Calculated properties

When monoclinic Mn2Ge3O8 in C2/m is calculated with r2SCAN+U, the bulk modulus is 165 GPa.
We ran r²SCAN on rhombohedral yttrium sesquioxide (Y2O3) in R-3 and found that its bulk modulus is 147 GPa. When Y2O3 (C-type cubic bixbyite, Ia-3) is measured, the bulk modulus is 147 GPa (powder, high-pressure XRD).
When Ca2Zn6Ge3 in P-62m is calculated with r²SCAN, the bulk modulus is 68 GPa.
When Y2CoSi2 in C2/m is calculated with r²SCAN, the bulk modulus is 99 GPa.
We ran r²SCAN on tetragonal AuPd2Fe in P4/mmm and found that its bulk modulus is 176 GPa.
When calcium ferrite-type V2NaO4 is calculated with r2SCAN+U, the bulk modulus is 156 GPa.
When chalcopyrite lithium gallium ditelluride is calculated with r2SCAN+rVV10, the bulk modulus is 31 GPa.
We ran r2SCAN+rVV10 on FeAu3In20Se32 in C2 and found that its bulk modulus is 32 GPa.
We ran r²SCAN on hexagonal Ni4PrB in P6/mmm and found that its bulk modulus is 161 GPa.
When AuGaO2 in P63/mmc is calculated with r²SCAN, the bulk modulus is 179 GPa.
We ran r²SCAN on trigonal Mg2CaP2 in P-3m1 and found that its bulk modulus is 61 GPa.
We ran r2SCAN+rVV10 on hexagonal Ga3Zr10Sb3 in P-62m and found that its bulk modulus is 119 GPa.
When orthorhombic CGSe (CuGaSe2) in Pna21 is calculated with r2SCAN+rVV10, the bulk modulus is 72 GPa. In experiments on CuGaSe2 (chalcopyrite, I-42d), the bulk modulus is 71 GPa.
We ran r²SCAN on tetragonal IrTaTi4 in P4/mmm and found that its bulk modulus is 158 GPa.
When monoclinic CrLa2O6 in C2/c is calculated with r²SCAN, the bulk modulus is 109 GPa.
We ran r²SCAN on tetragonal TiZr4HfSi4 in P4/m and found that its bulk modulus is 141 GPa.